First-principles data

At the r²SCAN+rVV10 level, Tm4GeSe3 [I4/mmm] shows an energy of formation of -1.85 eV/atom.

According to DFT (r2SCAN), La3Au8Al3 [C2/m] has a volume of 21.2 Å³/atom.

At the the study of adsorption in HSE06+D4 (starting from r²SCAN+rVV10's structures) level, the (100) surface of Gd3MgO [Pm-3m] (remark: on one of two sides that nearly tie) shows an adsorption energy of H by HSE06+D4 of -0.87 eV.

At the DFT (r2SCAN) level, barium hexafluorosilicate(110) [F-43m] shows an ionization energy of 9.31 eV.

At the DFT (r2SCAN) level, β-VTeO4(010) shows a surface energy of 0.42 J/m2.

According to DFT (r2SCAN), Mn5B3(001) [I4/mcm] has an adsorption energy of O by r2SCAN of -1.19 eV.

According to HSE06+D3, BiSiTe3 [R-3] has a net moment of 0.00 μB/atom.

According to r²SCAN+U, cesium neptunate [I4/mmm] has a volume of 20.5 Å³/atom.

According to DFT (r2SCAN), AgAuCd2 [Fm-3m] has a volume of 18.7 Å³/atom. When AgAuCd2 (Fm-3m) is measured, the volume is 18.35 Å³/atom (diffraction).

At the DFT (r2SCAN) level, Ti5VC3 [C2/m] shows a bulk modulus of 149 GPa.

At the r²SCAN with independent particles and HSE06's gap, at long wavelengths level, Ca3SbN [Pm-3m] (gap: HSE06, wavelength: 589, thickness: 500) shows a long-wave refractive index by independent particles of 2.85 and a long-wave birefringence by independent particles of 0.000.

According to r²SCAN+U, Ba4MnTiO8 [Cmmm] has a net moment of 0.00 μB/atom.